Calculated properties

| Formula | Space group | Case | Method | Remark | Result | lab value |
|---|---|---|---|---|---|---|
| ZrHf₂TiS₈ | C222, orthorhombic | - | MACE-MPA-0 (machine-learned potential) | without LO-TO splitting | highest-frequency Γ mode without LO–TO splitting 369 cm⁻¹ | - |
| MgZnSi₂O₆ | Pmc2₁, orthorhombic | in the MgZnGe₂O₆ lattice | DFT (PBE) | - | average nearest-neighbour interatomic distance 1.909 Å; average distance from the Si site to its 6 nearest neighbors 1.895 Å | - |
| MgCu2-type SrAl2 | Fd-3m | - | DFT (r2SCAN) | - | volume per atom 23.5 Å3/atom | - |
| Nb₃Si | Pm3̄n, cubic | in the Mo₃Si lattice | PET-OMat-S (machine-learned potential) | - | aggregate compressional wave velocity VP 7.471 km/s; polycrystalline shear wave velocity 3.735 km/s; elastic Debye temperature θD 508.8 K | unstrained Nb3Si (A15, Pm-3n): Debye temperature = 310 K |
| GeSb₂S₂Te₂ | R3m, rhombohedral | at a pressure of 4 GPa | DFT (LDA) | - | volume per atom 23.3 Å3/atom | - |
| cubic vanadium(IV) carbide | - | - | optB88-vdW | - | volume per atom 9.1 Å3/atom | volume = 9.14 Å³/atom (diffraction) |
| Bi2ScFeO6 | R3 | +1% biaxial strain in the (11-20) plane | DFT (PBEsol) | - | volume per atom 13.1 Å3/atom | - |
| cubic strontium titanium trioxide | Pm3̄m, cubic | +0.75% (111) biaxial strain | DFT (LDA) | - | theoretical minimum direct band gap 2.055 eV | unstrained SrTiO3 (cubic perovskite, Pm-3m): smallest direct gap = 3.75 eV (Γ-Γ) |